Calculated properties

According to HSE06@PBE, Zn2SSe (P3m1) (P3m1 order with 25% unlike pairs) has a calculated bandgap energy of 2.55 eV.
According to LDA, CdPTe3 (C2/m) (uniaxial [100] strain of -2.25%, laterally clamped) (remark: doubtful: the gap is so narrow that the bands may be crossed or inverted) has a calculated bandgap energy of 0.09 eV.
According to PBEsol, YLuTa2O8 (P2) (+3% (001) biaxial strain, out-of-plane dimension fixed) has a calculated bandgap energy of 4.05 eV.
According to PBEsol, rhombohedral barium titanate (R3m) (+2% (0001) biaxial strain, out-of-plane dimension fixed) has a calculated bandgap energy of 2.51 eV. Experimentally, unstrained BaTiO3 (P4mm) has a band gap of 3.2 eV.
At the HSE06@PBE level, RbGeI3 (Pm-3m) (at 0.5 GPa) shows a calculated bandgap energy of 1.03 eV.
According to GW (G0W0 from LDA), lead bromide (Cmce) (remark: doubtful: a label or description may not fit the structure that was computed) has a calculated bandgap energy of 3.76 eV. In the lab, PbBr2 (Pnma) shows a band gap of 4.1 eV (8 K, two-photon excitation spectroscopy).
According to SCAN, MoTaN2 (P-6m2) has a calculated bandgap energy of 0.00 eV.
According to RPBE, γ-silicon nitride (Fd-3m) has a calculated bandgap energy of 3.30 eV. As measured, it has a band gap of 4.85 eV (powder, soft X-ray emission and absorption).
According to HSE06, GeMnO3 (R-3) (with the lattice vectors of GeTiO3) has a calculated bandgap energy of 0.88 eV.
At the HSE06@PBE level, Li2TaNbO6 (Pmm2) shows a calculated bandgap energy of 3.83 eV.
According to PBEsol, Zr4Al2CN (P-3m1) (ε_biax = -1.2% in the (0001) plane) has a calculated bandgap energy of 0.00 eV.
At the RPBE level, TiWCB (R3m) (on the lattice of TiWCN) shows a calculated bandgap energy of 0.00 eV.
According to SCAN, Cu2In3Sn (Amm2) has a calculated bandgap energy of 0.00 eV.
At the vdW-DF level, Ta4Co6RuCu (Cm) shows a calculated bandgap energy of 0.00 eV.
According to LAK, InCuSn2 (Pmma) has a calculated bandgap energy of 0.00 eV.
At the HSE06@PBE level, a nanosheet of molybdenum disulfide shows a calculated bandgap energy of 2.39 eV.
At the MS2 level, Ta3W3C2N (P3) shows a calculated bandgap energy of 0.00 eV.
According to HSE06, Au6SbAsO8 (P23) has a calculated bandgap energy of 0.00 eV.
According to optB88-vdW, Ba2ZrHfO6 (P4/mmm) (with the lattice vectors of Ba2ZrTiO6) has a calculated bandgap energy of 3.30 eV.
According to rSCAN, sillimanite (Al2SiO5) (Pnma) has a calculated bandgap energy of 5.64 eV. Experiment gives Al2SiO5 (Pnma) a band gap of 9.1 eV (single crystal, XPS valence edge plus core-level electron energy loss onset).
According to HSE06, Lu2TaNbO8 (P2) has a calculated bandgap energy of 5.10 eV.
According to RPBE, L12 PtAu3 (Pm-3m) (+0.5% uniaxial strain along [111]) has a calculated bandgap energy of 0.00 eV.
According to HSE03+SOC, ZnSnO2 (P4mm) (P = 2 GPa) has a calculated bandgap energy of 1.63 eV.
According to B3LYP, layered hexagonal aluminum nitride (uniaxial [0001] strain of +2.4%, laterally clamped) has a calculated bandgap energy of 4.90 eV. As measured, unstrained AlN (phase not stated) has a band gap of 6.2 eV (298 K, second group's measurement, ±0.1 eV, optical absorption).
At the PBE0@PBE level, LaYNb2O8 (C2) ([100]–[010] shear strain: +6.75%) shows a calculated bandgap energy of 6.34 eV.
According to GW (G0W0 from PBE), TiGeO4 (Cmmm) (ε_biax = +0.8% in the (001) plane) has a calculated bandgap energy of 2.77 eV.
At the PBEsol+SOC level, a sheet of YCl (-1.2% biaxial strain in its plane) shows a calculated bandgap energy of 0.00 eV.
At the PBEsol level, GeSi9 (I-4) (ε_biax = -0.8% in the (001) plane) shows a calculated bandgap energy of 0.36 eV.
According to WC, PtCu (P4/mmm) (at 3 GPa) has a calculated bandgap energy of 0.00 eV.
According to PBE+D3, MgAl2SnO6 (P-3m1) (-3% (0001) biaxial strain, out-of-plane dimension fixed) has a calculated bandgap energy of 0.25 eV.
At the PBEsol level, MoAl5 (P6322) (+2% uniaxial strain along [0001]) shows a calculated bandgap energy of 0.00 eV.
At the WC level, hexagonal tungsten trioxide (P6/mmm) shows a calculated bandgap energy of 0.46 eV. Measurements on WO3 (P6/mmm) find a band gap of 2.81 eV (nanostructure, UV-vis diffuse reflectance).